PBEsol run on Ca6MoO12W (R-3), uniaxially strained by +1% along [11-20] finished: E_strain = 0.556 meV/atom, longitudinal stress in uniaxial tension (+) or compression (−) = 1.457 GPa
HSEsol+SOC run on Ba2HgPt3Sn4 (P-4m2) finished: volume per atom = 24.1 A^3/atom
PET-MAD-S 1.6 (machine-learned potential) run on Ag3Y4Zn (P4/mmm) finished: E_form = -0.35 eV/atom
MACE-MPA-0 (machine-learned potential) run on Co4Ni2Pd (R3m) finished: volume per atom = 11.7 A^3/atom
HSE06 run on beta-MgMoO4 (C2/m), +1.5% uniaxial strain along [100] finished: maximum distance from Mo to its first-shell neighbors = 1.840 Å, average strain perpendicular to the loading direction = -0.456 %
PET-OMat-S (machine-learned potential) run on IrPd3Y2 (R-3m) finished: GH = 48.16 GPa, Hill-averaged Young's modulus = 128.8 GPa, elastic modulus C11 = 199.1 GPa, elastic modulus C12 = 105.3 GPa, elastic modulus C13 = 87.79 GPa, elastic modulus C33 = 228.8 GPa
HSE06 run on MnNiSi (Cm) finished: net magnetization = 0.42 Bohr magnetons per atom [experiment: MnNiSi (phase not stated): saturation moment per atom = 0.837 μB (4.2 K, at 21.6 kOe)]
r2SCAN run on Sc6TeS4 (C2/m) finished: E_form = -1.77 eV/atom
LDA run on chalcopyrite CuGaS2, uniaxially strained by +0.75% along [100] finished: hole effective mass (harmonic mean over directions) = 0.390 m₀ [experiment: unstrained CuGaS2 (I-42d): hole mass = 0.69 m_e (single crystal, Hall-effect analysis)]
r2SCAN run on Magnéli phase O17Ti9, (010) biaxial strain, ε∥ = +2%, ε⊥ = 0 (remark: doubtful) finished: E_strain = 12.14 meV/atom
PBEsol run on CrMn2O6Zn (R3), (0001) in-plane biaxial strain of +1.5% finished: max. atomic spin moment ms = 3.120 μB, E_strain = 3.838 meV/atom, mean biaxial stress (tension positive) = 4.554 GPa
WC run on OSr (P63/mmc), (11-20) in-plane biaxial strain of +2% finished: onset energy of strong light absorption (abs. coeff. 10/μm) = 3.636 eV, R(589 nm) = 12.87 %, optical constant n at 589 nm = 2.119, k at 589 nm = 0.000, optical constant n at 193 nm = 2.141, k at 193 nm = 0.574 [experiment: unstrained OSr (Fm-3m): refractive index = 1.87 (at 589.3 nm, 293 K)]
HSE06 run on Pb5HgSe6 (C2/m) finished: lattice parameter a = 7.493 Å, length of lattice vector b = 12.87 Å, c lattice constant = 7.536 Å, theoretical density = 8.316 g/cm3, mean nearest-neighbor separation = 2.954 Å, conventional-cell β = 109.9 degrees
G0W0+BSE run on C2Cl6Se (P21/m), at 3 GPa finished: binding energy of the first direct exciton = 1.199 eV, energy of the lowest optically active exciton = 2.057 eV
PBEsol run on Fe2NiW (P4/mmm) finished: net magnetization = 0.41 Bohr magnetons per atom
PBEsol run on FeRuCo16 (C2/m) finished: E_form = 0.06 eV/atom
MACE-MPA-0 (machine-learned potential) run on Fe3MnNi5Pd (Pmm2) finished: GH = 79.40 GPa, Hill-averaged Young's modulus = 205.5 GPa, Poisson's ratio (Voigt–Reuss–Hill average) = 0.294, polycrystalline P-wave velocity = 5.601 km/s, transverse wave speed cT in a polycrystalline solid = 3.026 km/s, θD from elastic constants = 440.2 K
PBEsol run on MoO6Sr3 (P21/c), (100) biaxial strain, ε∥ = +2%, ε⊥ = 0 (remark: doubtful) finished: hole effective mass (harmonic mean over directions) = 4.337 m₀
PBEsol run on Ni5Cu3 (R-3m) (remark: doubtful) finished: spin polarization near the Fermi level = -52.91 %
r²SCAN+rVV10 run on Cu2GeSSe2 (Cmc21) (remark: doubtful) finished: hole effective mass (harmonic mean over directions) = 1.019 m₀
PBEsol run on Au3Ga2 (P-3m1) finished: E_form = -0.16 eV/atom
r²SCAN-L run on C8H20AuF6N4P (C2/m), under 4 GPa finished: calculated band gap Eg = 3.46 eV
rVV10 run on O1-NiO2 (P-3m1), +1.6% uniaxial strain along [1-100] (remark: doubtful: it relaxed to a cell whose proportions differ from the given one's by over 8%) finished: volume per atom = 10.0 A^3/atom
PET-OMat-S (machine-learned potential) run on Pb2SiS4 (P21/m) finished: E_form = -0.62 eV/atom